DFT results

Crystal; Symmetry; System; lab value; Method; Remark; Theoretical minimum vertical band gap [eV]
ZrSnS₄; P2/m; free-standing 2D crystal, thickness of 2 layers; -; PBE+D3(BJ); -; 0.923
ZrAsBr; P3m1; free-standing 2D crystal, thickness of 2 layers; -; HSEsol; -; 1.617
CdSnO₃; -; slab cut parallel to the (0001) plane, thickness ≈ 15 Å, indices referred to the ordered cell, Sr substituted for the outermost Cd; -; DFT-PBE; -; 1.796
ScAlN2; P4/mmm; (110) surface, 4.3 Å film; -; HSEsol; -; 2.081
rock-salt SrSe; Fm-3m; (110) surface, 8.8 Å film; bulk SrSe (NaCl type, Fm-3m): smallest direct gap 4.47 eV (single crystal, 2 K, direct gap at X point); PBE0@PBE; -; 3.474
PbBr₂; P6₃mc; -; PbBr2 (Pnma): optical gap 3.97 eV (8 K, polarized reflectance); rev-vdW-DF2; -; 2.419
TiSn₃S₇Se; Cm; -; -; DFT-HSE06; -; 1.205
Cd₂Zn₃S₃Se₂; R3m; -; -; DFT-HSE06; -; 2.403
Ge2SbBiS5; P3m1; -; -; HSE06@PBE; -; 0.867
Na₄H₃F; P4/mmm; -; -; HSE06@PBE; -; 5.879
BC₂N; P222₁; (110) surface plane, 12.8 Å thin film; -; HSE06@PBE; doubtful: the step to a band edge, which was taken from another method's bands, may not hold here; 1.342
alpha-Bi₂O₃; -; (010) surface plane, 8.1 Å thin film; bulk Bi2O3 (β, tetragonal, P-421c): band gap 2.58 eV; rSCAN; -; 2.989